Calculations on rock salt yttrium(III) nitride (-1.6% (110) biaxial strain) with r2SCAN yield a V/N of 14.3 Å³/atom. In experiments on unstrained YN (Fm-3m), the volume is 14.50 Å³/atom (diffraction). With r2SCAN, we obtain for 1T-ZrTe2 [P-3m1] (+2% uniaxial strain along [11-20], other dimensions held) a DOS within ~0.2 eV of E_F of 0.203 states/eV per atom and an average band velocity magnitude at E_F of 3.586 10⁵ m/s. Calculations on TiSn2S3Se3 [R3] with HSE06+D3 yield a theoretical band gap E_g of 0.75 eV. With LAK, we obtain for W2MoSiC4 [P3m1] (P3m1 chemical order, 30% hetero-pairs) (remark: doubtful: it includes the strain energy of another functional's geometry) an E_form of 0.40 eV atom⁻¹. Calculations on IrAgNi2Al4 [R-3m] with HISS+SOC yield a theoretical band gap E_g of 0.00 eV. With PBEsol+DMFT, we obtain for Ni4Sn [R-3m] a theoretical band gap E_g of 0.00 eV. With r2SCAN, we obtain for RhPd3 [C2/m] a V/N of 14.7 Å³/atom. With optB88-vdW, we obtain for Hf3Ga2 [P4/mbm] a theoretical band gap E_g of 0.00 eV. With r2SCAN, we obtain for La4NiO8 [Cmmm] an electron effective mass of 2.21 mₑ. Calculations on MnGe4S5 [I4] with r2SCAN (remark: not the ground state; without LO-TO splitting) yield an ω_max(Γ) of 264 cm^-1. Calculations on CdInGaGeN4 [I-4] (-1% uniaxial strain along [100]) with MACE-MPA-0 (machine-learned potential) yield an energy difference ΔE with respect to the unstrained lattice of 0.453 meV per atom and a uniaxial stress (tension positive) of -1.029 GPa. With mBEEF, we obtain for MgSc2Ni [P4/mmm] a V/N of 19.8 Å³/atom. Calculations on C12H14Ru [P212121] with HSE06+D3(BJ) (remark: without LO-TO splitting) yield an ω_max(Γ) of 3234 cm^-1. With PBEsol, we obtain for La2Pd4Pt2Al [C2/m] an E_form of -0.89 eV atom⁻¹. Calculations on TlNiAlF6 [P312] (+3.6% biaxial strain in (0001), no Poisson relaxation) with r2SCAN yield a largest single-site spin moment (m_max) of 1.770 μB, an energy difference ΔE with respect to the unstrained lattice of 14.77 meV per atom and a mean in-plane stress σ_∥ (positive = tensile) of 4.620 GPa. Calculations on Zr2CoAs2 [P63/mmc] with HSE06 yield a C33 of 187.2 GPa, a C44 of 112.5 GPa, a largest single-site spin moment (m_max) of 1.181 μB, a Poisson's ratio (Hill) of 0.263, a longitudinal wave speed c_L in a polycrystal of 5.859 km s⁻¹ and an aggregate shear-wave velocity V_S of 3.323 km s⁻¹.